Rb₂AuRhCl₆ (space group Fm3̄m)
functional: r²SCAN+rVV10
net magnetic moment μ: 0.00 Bohr magnetons per atom

Ga₄SnTeSe₄ (space group R3m)
functional: r²SCAN+rVV10
crystallographic density Dx: 5.15 g/cc
decomposition energy (negative if stable): 51 meV/atom
cohesive energy of the solid: 3.44 eV per atom

β-SbO2 (space group C2/c)
functional: r2SCAN meta-GGA
computed Eg^dir: 2.89 eV
expt.: SbO2 (Pna21): band gap = 3.26 eV (powder, UV-vis absorption at room temperature)

ordered Cs₀.₅Rb₀.₅H (space group R3̄m)
functional: G0W0 with the Bethe-Salpeter equation (from r²SCAN)
computed optical band gap (G0W0-BSE): 4.20 eV
lowest direct excitonic transition energy from G₀W₀ and the Bethe–Salpeter equation: 4.24 eV
computed Eb of the optical-gap exciton: 0.70 eV

AgInSn₂S₆ (space group P3̄1m)
functional: HSE06 hybrid DFT
computed Eg^dir: 1.80 eV
crystallographic density Dx: 4.64 g/cc
decomposition energy (negative if stable): 58 meV/atom

Rb₂Ni₂MnSe₄ (space group Fmmm)
functional: r²SCAN+rVV10
computed band gap Eg: 0.21 eV

InMoF6 (space group R-3)
functional: r²SCAN+U
volume: 14.4 Å³/atom

CsAlSbCl7 (space group Cc)
functional: GGA-PBE
crystallographic density Dx: 2.25 g/cc
decomposition energy (negative if stable): 10 meV/atom
cohesive energy of the solid: 3.16 eV per atom

Cs₂AcSe₂ (space group R3̄m)
functional: r2SCAN meta-GGA
crystallographic density Dx: 4.32 g/cc
decomposition energy (negative if stable): 25 meV/atom
cohesive energy of the solid: 3.65 eV per atom
N(EF): 0.51 per eV per atom

zinc-blende aluminium antimonide
functional: GGA-PBE
volume: 30.2 Å³/atom
expt.: volume = 28.86 Å³/atom (diffraction)

NaMn2ScO6 (space group Pmc21)
functional: HSE06 hybrid DFT
computed band gap Eg: 2.50 eV

Ta₂ReRu (space group Fm3̄m)
functional: GGA-PBE
volume: 16.2 Å³/atom

Be₂FeF₇ (space group Cmmm)
functional: r²SCAN+U
formation energy per atom: -3.14 eV per atom

SrGaSiH (space group P3m1)
functional: GGA-PBE
computed Eg^dir: 1.10 eV

Na₃Sr₂IrO₆ (space group C2/m)
functional: r2SCAN meta-GGA
net magnetic moment μ: 0.00 Bohr magnetons per atom

Cs₂NaPrI₆ (space group Fm3̄m)
functional: r²SCAN+rVV10
remark: 4f moments left out
net magnetic moment μ: 0.00 Bohr magnetons per atom